Simulation summary

cubic BaNbO₃ / rMS-RPBEl / volume per atom 14.0 A^3/atom [measured: volume = 13.18 Å³/atom (diffraction)]
beta-tridymite silicon dioxide, shear strain of +1.2% between the [1-100] and [0001] directions / HSE06 / average nearest-neighbor distance 1.601 angstrom / shortest Si nearest-neighbour distance 1.599 angstrom / longest Si bond length in the first coordination shell 1.603 angstrom
thallium cobalt trichloride (TlCoCl₃) (P6₃/mmc, hexagonal), udud magnetic order / PBEsol+SOC / maximum atom-resolved spin moment 2.234 μ_B / largest magnitude of the atomic orbital moment μ_L 0.301 μ_B / E − E(parallel-spin start) 112.9 meV per Co atom
Sc4In3Te (Cmmm), on the lattice of Sc4Bi3Te / LDA / density of states N(E) averaged over approximately E_F ± 0.2 eV 0.845 states/eV per atom
InGaAs2 (P3m1), on the lattice of InGaP2 / SCAN / calculated E_g 0.38 eV [measured: Ga0.5In0.5As (alloy, F-43m): band gap = 0.72 eV (polycrystal, 300 K, direct, n = 5e16 to 2.5e18 cm-3, photoconductivity)]
silicon (Si) (C2/m, monoclinic), +1.2% (010) biaxial strain / Stillinger-Weber (force field) / volume per atom 21.4 A^3/atom [measured: unstrained Si (Fd-3m): volume = 20.02 Å³/atom (diffraction)]
Ba₂MnNbO₆ (Fm-3m, cubic), non-spin-polarized / PBEsol / volume per atom 12.4 A^3/atom
C₁₂H₁₀Cl₂ZnN₂O₄ (P-1, triclinic), +3% uniaxial deformation along [100], cell otherwise fixed / r2SCAN+D3(BJ) (remark: doubtful: the cell isn't fully relaxed) / electron effective mass m* 2.72 m_e
Al₄Ni₂Ru (R3m, rhombohedral) / MACE-MPA-0 (machine-learned potential) / enthalpy of formation -0.22 eV atom⁻¹
TiMnCo2 (P4/mmm) / MACE-MPA-0 (machine-learned potential) / c44 106.5 GPa / Poisson's ratio from the Hill-averaged bulk and shear moduli 0.325 / polycrystalline longitudinal sound velocity 6.098 km/s / transverse sound velocity v_t of the polycrystalline aggregate 3.106 km/s / θ_D^el 447.3 K
CoNi₉Pt₂ (P4/mmm, tetragonal), uniaxial strain ∥ [100]: +1.6% / EAM (force field) / volume per atom 11.3 A^3/atom
Fe₆SnTl (P4/mmm, tetragonal), opposite spins on successive (100) layers / PBEsol / calculated density 10.37 g/cc / average nearest-neighbor distance 2.524 angstrom
TiSHBr (R3m), on the lattice of TiSHCl / HSE06+D3 / calculated E_g^dir 2.334 eV / median optical excitation energy 5.547 eV
NaCl-type thorium monosulfide / r2SCAN+rVV10 / density of states N(E) averaged over approximately E_F ± 0.2 eV 0.615 states/eV per atom
Mo₃Nb₄Ru (Pmmm, orthorhombic) / r2SCAN-L / density of states N(E) averaged over approximately E_F ± 0.2 eV 0.599 states/eV per atom
C₃Mo₂Ta₄ (P3m1, trigonal), fixed Ta₄Cr₂C₃ cell / r2SCAN / c44 171.6 GPa / Poisson's ratio from the Hill-averaged bulk and shear moduli 0.283 / polycrystalline longitudinal sound velocity 6.588 km/s / transverse sound velocity v_t of the polycrystalline aggregate 3.622 km/s / θ_D^el 518.2 K
Ag₂BeS₄Si (P1, triclinic) / HSE06 / enthalpy of formation -0.61 eV atom⁻¹
HIrS₂ (Pmn2₁, orthorhombic) / r2SCAN+rVV10 / hole conductivity effective mass (directional harmonic mean) 0.305 m_e
CSiTiW (R3m, rhombohedral), +1.2% (0001) biaxial strain / HSE06 / calculated E_g 0.00 eV
CdPbSe₄Zn (I-4, tetragonal), fixed CdZnSnSe₄ cell / r2SCAN / hole conductivity effective mass (directional harmonic mean) 0.198 m_e
Ba4PtNi (C2/m) / PBEsol (remark: without LO-TO splitting) / top zone-centre optical mode 111 1/cm
BaO₆Ru₂Sr (P3m1, trigonal) / SevenNet-0 (machine-learned potential) (remark: without LO-TO splitting) / top zone-centre optical mode 651 1/cm
CuV₄ (Fmmm, orthorhombic), pressure: 12 GPa / PBEsol / bulk modulus K 239 GPa
Cs4HgP2 (R-3m) / B3LYP / calculated E_g^dir 2.055 eV